formula & symmetry & system & experiment & theory & remark & result \\
\hline
hexagonal Ti$_{4}$ZnGeC$_{2}$ & P$\bar{6}$m2, #187 & - & - & PBE & - & DOS near E$_{F}$ (about ±0.2 eV) 0.493 states/eV per atom \\
tetragonal SrCo$_{2}$As$_{2}$ & I4/mmm, #139 & +2.25% shear strain between [001] and [110] & - & r²SCAN & - & DOS near E$_{F}$ (about ±0.2 eV) 0.556 states/eV per atom; spin polarisation of the electronic states near the Fermi level 21.55 %; maximum site-projected spin moment 0.628 μB \\
tetragonal WGe$_{2}$ (tungsten digermanide) & I4/mmm, #139 & - & - & PW91 & - & DOS near E$_{F}$ (about ±0.2 eV) 0.279 states/eV per atom; average band velocity magnitude at E$_{F}$ 4.612 10⁵ m/s \\
bcc indium & - & - & - & PBE & - & DOS near E$_{F}$ (about ±0.2 eV) 0.470 states/eV per atom; average band velocity magnitude at E$_{F}$ 14.53 10⁵ m/s \\
BiRuAl2O6 & R3 & - & - & r²SCAN & - & DOS near E$_{F}$ (about ±0.2 eV) 0.378 states/eV per atom; spin polarisation of the electronic states near the Fermi level -99.98 %; maximum site-projected spin moment 0.580 μB \\
cubic TiNbRu$_{2}$ & Fm$\bar{3}$m, #225 & at 15 GPa & - & r²SCAN & doubtful & DOS near E$_{F}$ (about ±0.2 eV) 0.693 states/eV per atom \\
PtSn4 & Ccce & +1.5% biaxial strain in the (001) plane, other dimensions held & - & AM05 & - & DOS near E$_{F}$ (about ±0.2 eV) 0.330 states/eV per atom; total energy per atom referenced to zero strain 4.712 meV per atom; mean in-plane normal stress in the tension-positive convention 2.220 GPa \\
orthorhombic Al$_{2}$GaSbAs$_{2}$ & Immm, #71 & at 2 GPa & - & r²SCAN & - & DOS near E$_{F}$ (about ±0.2 eV) 0.348 states/eV per atom \\
1T-niobium ditelluride & P$\bar{3}$m1, #164 & - & - & PBE+D2 & - & DOS near E$_{F}$ (about ±0.2 eV) 0.681 states/eV per atom; average band velocity magnitude at E$_{F}$ 4.325 10⁵ m/s \\
tetragonal Sr$_{2}$MnReBi$_{4}$ & I$\bar{4}$m2, #119 & - & - & LDA & - & DOS near E$_{F}$ (about ±0.2 eV) 0.544 states/eV per atom; spin polarisation of the electronic states near the Fermi level -20.06 %; maximum site-projected spin moment 3.143 μB \\
rhombohedral InBAsSb & R3m, #160 & at 1 GPa & - & PBEsol & - & DOS near E$_{F}$ (about ±0.2 eV) 0.344 states/eV per atom \\
orthorhombic AuO$_{2}$ (gold dioxide) & Cmcm, #63 & +1.6% uniaxial strain along [100], other dimensions held & - & PBE+D4 & - & DOS near E$_{F}$ (about ±0.2 eV) 0.778 states/eV per atom \\
tetragonal NiCuAl$_{2}$ & P4/mmm, #123 & - & - & r²SCAN & - & DOS near E$_{F}$ (about ±0.2 eV) 0.215 states/eV per atom; average band velocity magnitude at E$_{F}$ 9.581 10⁵ m/s \\
rhombohedral GeSb$_{2}$Se$_{4}$ & R$\bar{3}$m, #166 & +0.75% biaxial strain in the (0001) plane & - & PBEsol & doubtful & DOS near E$_{F}$ (about ±0.2 eV) 0.334 states/eV per atom \\
anti-NiAs-type niobium nitride & - & started as P63/mmc & NbN (hexagonal epsilon, P63/mmc): shear modulus 201 GPa (ceramic, 300 K, ultrasonic measurements); NbN (hexagonal): Young's modulus 480 GPa & PBEsol & - & DOS near E$_{F}$ (about ±0.2 eV) 0.206 states/eV per atom; average band velocity magnitude at E$_{F}$ 4.716 10⁵ m/s; VRH shear modulus G 209.7 GPa; E$_{VRH}$ 522.5 GPa; elastic stiffness coefficient c$_{11}$ 616.5 GPa; elastic stiffness coefficient c$_{12}$ 230.2 GPa \\
niccolite (nickel arsenide) & - & +0.75% uniaxial strain along [11-20] & - & PBE & - & DOS near E$_{F}$ (about ±0.2 eV) 0.602 states/eV per atom; total energy per atom referenced to zero strain 0.301 meV per atom; stress along the uniaxial loading direction (positive for tension) 0.798 GPa \\